Computed values

| Compound | Symmetry | Functional | Result | expt. |
|---|---|---|---|---|
| Li2ZnSnS4 | Pc | HSE06 hybrid DFT | computed lowest direct bandgap 3.38 eV | band gap = 2.87 eV (powder, diffuse reflectance) |
| BeAg2GeO4 | I-4 | HSE06 hybrid DFT | computed lowest direct bandgap 2.52 eV; computed band gap in the presence of spin-orbit coupling 2.17 eV; volumetric mass density 6.32 g/cc; energy relative to competing phases 24 meV atom⁻¹ | - |
| InAg2BSe4 | I-4 | HSE06 hybrid DFT | computed lowest direct bandgap 1.65 eV; volumetric mass density 5.80 g/cc; energy relative to competing phases 30 meV atom⁻¹ | - |
| Ca3Al2O6 | R-3 | HSE06 hybrid DFT | computed lowest direct bandgap 5.23 eV | - |
| Ga2Cu2Te3S | Fmm2 | HSE06 hybrid DFT | computed lowest direct bandgap 0.83 eV; computed band gap in the presence of spin-orbit coupling 0.53 eV | - |
| Th3PN3 | R3m | HSE06 hybrid DFT | computed lowest direct bandgap 2.07 eV | - |
| Cu2SnSe2S | Cmc21 | HSE06 hybrid DFT | computed lowest direct bandgap 0.62 eV; volumetric mass density 5.36 g/cc; energy relative to competing phases 19 meV atom⁻¹ | - |
| InSiSe3 | P-31m | HSE06 hybrid DFT | computed lowest direct bandgap 2.10 eV | - |
| Ga3Cu3SiSe8 | P-4 | HSE06 hybrid DFT | computed lowest direct bandgap 1.98 eV; computed band gap in the presence of spin-orbit coupling 1.90 eV | - |
| CsAsCl4 | P21/c | HSE06 hybrid DFT | computed lowest direct bandgap 4.51 eV | - |
| γ-WO3 | - | HSE06 hybrid DFT | computed lowest direct bandgap 2.93 eV; computed band gap in the presence of spin-orbit coupling 2.85 eV | smallest direct gap = 3.5 eV (direct optical gap, photoelectrochemical), band gap = 2.8 eV (monoclinic) |
| Al5La3O12 garnet | - | HSE06 hybrid DFT | computed lowest direct bandgap 5.24 eV; volumetric mass density 5.21 g/cc; energy relative to competing phases 55 meV atom⁻¹ | - |
| Cu2ZnGeTe2S2 | C2 | HSE06 hybrid DFT | computed lowest direct bandgap 1.07 eV | - |
| Ge2TeS | P21/m | r²SCAN+rVV10 | computed lowest direct bandgap 0.87 eV | - |
| GaCu2BS4 | I-4 | HSE06 hybrid DFT | computed lowest direct bandgap 3.05 eV | - |
| V2Ni2PbO8 | I41cd | r²SCANh | computed lowest direct bandgap 3.77 eV; computed band gap in the presence of spin-orbit coupling 3.74 eV; volumetric mass density 5.92 g/cc; energy relative to competing phases -12 meV atom⁻¹ | - |